At the HSE06 level, Hf2ZrN4 (Cmcm, #63) shows a calculated smallest direct gap of 1.00 eV and a calculated E_g^SOC of 0.74 eV. According to HSE06, SrLaCuTe3 (Pnma) has a calculated smallest direct gap of 1.43 eV and a calculated E_g^SOC of 1.20 eV. According to HSE06, Ru3Ga2Sb5 (I-43m, #217) has a calculated smallest direct gap of 0.87 eV and a calculated E_g^SOC of 0.36 eV. According to HSE06, C3H3N3S3 (P-1) has a calculated smallest direct gap of 3.09 eV. At the HSEsol level, In4GaAs5 (I-4, #82) shows a calculated smallest direct gap of 0.57 eV, a calculated E_g^SOC of 0.44 eV, a volumetric mass density of 5.67 g/cm3 and a decomposition energy ΔE_d (compound minus competing phases) of 6 meV/atom. Experimentally, Ga0.2In0.8As (alloy, F-43m) has a band gap of 0.51 eV (film, 300 K, direct; epitaxial single crystal on (100) GaAs, n = 1e17-1e18 cm-3, electroreflectance). Experimentally, In0.8Ga0.2As (alloy, zinc blende, F-43m) has a band gap of 0.56 eV (film, 77 K, photoluminescence). According to HSE06, Ac2GaAlO6 (Fm-3m, #225) has a calculated smallest direct gap of 5.57 eV and a calculated E_g^SOC of 5.43 eV. At the HSE06 level, CsAl7Sb4As2Te2 (I-4m2, #119) shows a calculated smallest direct gap of 1.57 eV and a calculated E_g^SOC of 1.37 eV. According to HSE06, SrBe2N2 (I4/mcm) has a calculated smallest direct gap of 3.18 eV. At the HSE06 level, Cs2Sb2TeS3 (P-1, #2) shows a calculated smallest direct gap of 2.08 eV and a calculated E_g^SOC of 2.01 eV. According to HSE06, cesium auride oxide (Pnma, #62) has a calculated smallest direct gap of 1.14 eV and a calculated E_g^SOC of 1.02 eV. According to HSE06, Be3WN4 (Pmn21, #31) has a calculated smallest direct gap of 4.48 eV and a calculated E_g^SOC of 4.09 eV. According to r2SCAN+U, CuMnTeO6 (C2) has a calculated smallest direct gap of 0.85 eV. At the HSE06 level, Cd2Zn2PSeSBr (Pc, #7) shows a calculated smallest direct gap of 2.17 eV. According to HSE06, SrO (P63/mmc) has a calculated smallest direct gap of 4.85 eV. As measured, SrO (phase not stated) has a smallest direct gap of 5.79 eV (2 K, at X). At the HSE06 level, K2Pd3S4 (Fmmm, #69) shows a calculated smallest direct gap of 2.18 eV. According to HSE06, MgBe2(PO4)2 (P21/c, #14) has a calculated smallest direct gap of 7.61 eV. At the HSE06 level, Hg3Ti5Br10 (P21/m, #11) shows a calculated smallest direct gap of 0.66 eV and a calculated E_g^SOC of 0.60 eV. At the r²SCAN level, Mg4Ti3N6 (R3) shows a calculated smallest direct gap of 0.62 eV. At the HSE06 level, MgMn4Ta4Nb4O24 (P1) shows a calculated smallest direct gap of 1.68 eV, a volumetric mass density of 6.52 g/cm3 and a decomposition energy ΔE_d (compound minus competing phases) of 56 meV/atom. According to r²SCAN, Ba3Y2Hf2Si16N28 (P3m1) has a calculated smallest direct gap of 2.78 eV. At the HSE06+D3 level, Al2SbAs (I-42d, #122) shows a calculated smallest direct gap of 1.77 eV, a calculated E_g^SOC of 1.62 eV, a volumetric mass density of 4.17 g/cm3 and a decomposition energy ΔE_d (compound minus competing phases) of 17 meV/atom. According to HSE06, NaNbSeS (P-6m2, #187) has a calculated smallest direct gap of 0.95 eV, a calculated E_g^SOC of 0.86 eV, a volumetric mass density of 5.00 g/cm3 and a decomposition energy ΔE_d (compound minus competing phases) of 21 meV/atom. According to HSE06, Sr3PtZr2O9 (P21/c, #14) has a calculated smallest direct gap of 4.05 eV. At the HSE06 level, BaAc2S4 (I-42d) shows a calculated smallest direct gap of 3.35 eV and a calculated E_g^SOC of 3.24 eV. According to HSE06, BeCN2 (I-4m2, #119) has a calculated smallest direct gap of 5.52 eV. At the HSE06 level, GeAs4Se8 (F-43m, #216) shows a calculated smallest direct gap of 1.49 eV and a calculated E_g^SOC of 0.85 eV. At the HSEsol level, Ag8In8AsTe7S7At (P1, #1) (NM calculation) shows a calculated smallest direct gap of 0.89 eV and a volumetric mass density of 5.79 g/cm3. At the HSE06 level, MgAl2Te4 (R-3m) shows a calculated smallest direct gap of 1.39 eV. According to HSE06, CsMoS2 (P-43m, #215) has a calculated smallest direct gap of 1.48 eV and a calculated E_g^SOC of 1.41 eV. At the HSE06 level, Cs9Ag3Sb2I6 (R-3m) shows a calculated smallest direct gap of 2.47 eV and a calculated E_g^SOC of 1.96 eV. At the HSE06 level, selenium dioxide (Pmc21, #26) shows a calculated smallest direct gap of 5.45 eV. According to HSE06, Zn2As2O7 (P21/c) has a calculated smallest direct gap of 4.49 eV and a calculated E_g^SOC of 4.22 eV.